Calculated properties

cubic CuAg₇ in Fm3̄m / DFT-r2SCAN / density of states N(E) averaged over approximately EF ± 0.2 eV: 0.277 states/eV per atom / Voigt–Reuss–Hill shear modulus: 38.54 GPa / VRH Young's modulus: 103.4 GPa / elastic stiffness c11: 136.8 GPa / elastic stiffness c12: 95.35 GPa / elastic stiffness c44: 58.34 GPa
Mo6Al7 in R-3m, -1% uniaxial strain along [0001] / PET-OMAD-S (machine-learned potential) / volume per atom: 14.5 Å³ per atom
rhombohedral Co₄VMg₃ in R3̄m / SevenNet-0 (machine-learned potential) / Voigt–Reuss–Hill shear modulus: 49.71 GPa / VRH Young's modulus: 133.9 GPa / elastic stiffness c11: 226.2 GPa / elastic stiffness c12: 106.3 GPa / elastic stiffness c13: 103.3 GPa / elastic stiffness c33: 235.8 GPa
rhombohedral Mn₃VSe₆ in R3̄, (0001) plane strained biaxially by +0.8% / SevenNet-0 (machine-learned potential) / volume per atom: 21.0 Å³ per atom
triclinic C₂₂H₃₂S₄ in P1̄ / rVV10 / volume per atom: 8.8 Å³ per atom; vs experiment: volume 9.39 Å³/atom (293 K, diffraction)
cubic ZnIrBa₂O₆ in Fm3̄m / MACE-MPA-0 (machine-learned potential) / bulk elastic modulus: 114 GPa
AgCuBi in I4/mmm, +1.2% uniaxial strain along [100] / DFT (LDA) / volume per atom: 19.2 Å³ per atom
Al2SSe2 in Cc / TASK / calculated min. direct gap: 4.532 eV
orthorhombic IrFeMg in Imma, FM configuration / DFT-PBEsol / lattice constant a: 4.742 Å / unit-cell parameter b: 5.308 Å / c-axis length: 6.929 Å / theoretical density: 10.37 g/cc / mean distance to the closest neighbouring atom: 2.570 Å
triclinic NiZr₂Si in P1̄ / vdW-DF2 (remark: doubtful: it includes the strain energy of another functional's geometry) / energy relative to the Pmma ordering: -32.14 meV/atom
trigonal ordered PbI₁.₅Br₀.₅ in P3̄m1 / DFT (LDA) / directionally averaged hole effective mass (harmonic mean): 0.653 m0
orthorhombic Au₂Ta in Cmmm / DFT-r2SCAN / density of states N(E) averaged over approximately EF ± 0.2 eV: 0.914 states/eV per atom
tetragonal Ta₂PbBaSe₆ in P4/mmm / DFT-HSE06 / calculated bandgap: 0.00 eV
orthorhombic CdRb₂CsF₅ in Immm, (100) plane strained biaxially by -2.25% / WC / calculated min. direct gap: 4.426 eV
orthorhombic Nb₁₁Ti in Cmmm, -2% strain applied along the [100] axis / DFT-r2SCAN / volume per atom: 17.9 Å³ per atom
monoclinic Cd₂HgSSe₂ in Cm / DFT-r2SCAN / formation energy per atom: -0.60 eV per atom